Computed values

| crystal | symmetry | system | method | remark | result | experiment |
|---|---|---|---|---|---|---|
| CsRbMg2Cl6 | No. 187 | -2% biaxial strain in the (0001) plane | DFT-PBE | - | E_strain 2.994 meV atom⁻¹; mean in-plane stress σ_∥ (positive = tensile) -0.738 GPa | - |
| Ga2NAs | P3m1 | - | HSE03 | - | calculated band gap 0.00 eV | - |
| Li2Pb2Mg2O5 | No. 164 | on the lattice of Li2Ba2Mg2O5 | DFT-PBE | - | mean NN distance 2.294 angstrom; mean distance d_avg of the 6 nearest atoms from the Pb site 2.636 angstrom | - |
| rock-salt cadmium telluride | - | - | DFT-PBE | - | V/N 28.5 Å³ per atom | CdTe (F-43m): volume = 34.01 Å³/atom (diffraction) |
| LaYTe6 | No. 38 | - | PBE+D3(BJ) | - | heat of formation -1.03 eV per atom | - |
| CaSnO2 | No. 99 | on the lattice of PbSnO2 | SevenNet-l3i5+D3(BJ) (machine-learned potential) | without LO-TO splitting | maximum zone-center phonon frequency (no LO-TO splitting) 456 cm^-1 | - |
| EuPdPtAs2 | No. 129 | +3% biaxial strain in the (001) plane | SevenNet-0 (machine-learned potential) | - | E_strain 6.733 meV atom⁻¹; mean in-plane stress σ_∥ (positive = tensile) 1.685 GPa | - |
| Al2TaNbS8 | No. 5 | +3% biaxial strain in the (001) plane, other dimensions held | MACE-MPA-0 (machine-learned potential) | - | E_strain 5.499 meV atom⁻¹; mean in-plane stress σ_∥ (positive = tensile) 0.973 GPa | - |